Computed values

Q: What does DFT-r2SCAN give for Ga6InSb5As2 (R3m) ((0001)-plane biaxial strain: -3%)?
A: The lattice constant a is 4.164 Å, the lattice constant c is 74.61 Å, the density is 5.745 g/cm³, the mean distance to the nearest neighbour is 2.545 Å, the shortest distance from In to its first shell of neighbours is 2.595 Å and the longest distance from In to its first shell of neighbours is 2.823 Å.

Q: What does r²SCAN+D3(BJ) give for carbon dioxide (CO2) (Pbcn) ((100)-plane biaxial strain: -1.5%)?
A: The hole mass (harmonic mean over directions) is 2.987 m_e, the energy relative to the unstrained cell is 0.409 meV/atom and the mean in-plane stress, positive in tension is -0.321 GPa.

Task: estimate the DFT-HSE06 result for Ga2ZnAu (Cmcm).
Answer: formation energy -0.14 eV per atom

Task: estimate the r²SCAN+rVV10 result for PdCoFe10 (C2/m) (uniaxially strained by +2% along [010], zero transverse strain).
Answer: density of states within about 0.4 eV of the Fermi level 0.554 states/eV per atom, spin polarisation near the Fermi level -54.30 % and largest spin moment on one atom 3.041 μB

Task: estimate the DFT-PBEsol result for Ni7Ir (Fm-3m).
Answer: volume 11.0 Å³ per atom

Q: What does DFT (LDA) give for Sn3Cr (I4/mmm)?
A: The density of states within about 0.2 eV of the Fermi level is 0.521 states/eV per atom, the spin polarisation near the Fermi level is 12.60 % and the largest spin moment on one atom is 4.291 μB.

Task: estimate the DFT-HSE06 result for Tl3ZnAsSe4 (P1) ((001)-plane biaxial strain: -1%).
Answer: computed band gap 0.74 eV

Task: estimate the DFT-r2SCAN result for AuLa3N3 (P4/mmm).
Answer: elastic constant C33 286.1 GPa, elastic constant C44 56.49 GPa, Poisson's ratio (Hill average) 0.279, longitudinal speed of sound in a polycrystal 5.030 km/s, transverse speed of sound in a polycrystal 2.787 km/s and elastic Debye temperature 349.7 K

Q: What does optB88-vdW give for CrNbMo2W2C6 (Cm)?
A: The density of states within about 0.4 eV of the Fermi level is 0.358 states/eV per atom.

Task: estimate the DFT-PBEsol result for Mg3Be3SeTe5 (P3m1).
Answer: volume 26.3 Å³ per atom

Q: What does MACE-MPA-0 (machine-learned potential) give for NiCo5Si6 (C2/m)?
A: The volume is 10.5 Å³ per atom.

Q: What does DFT-r2SCAN give for Fe2Zr2Ta3 (C2/m) ((001)-plane biaxial strain: +2.4%)?
A: The volume is 17.6 Å³ per atom.

Task: estimate the DFT-r2SCAN result for CaBa2O3 (P-3m1).
Answer: computed smallest direct gap 2.829 eV

Task: estimate the OFR2 result for PtO (Fm-3m).
Answer: volume 11.9 Å³ per atom
As measured, PtO (P42/mmc) has a volume of 12.34 Å³/atom (diffraction).

Task: estimate the DFT-HSE06 result for In2SnGeP4 (Fmm2) ((001)-plane biaxial strain: +1.5%).
Answer: computed band gap 0.00 eV

Q: What does PET-OMat-S (machine-learned potential) give for NiCsS2 (Immm)?
A: The volume is 28.3 Å³ per atom.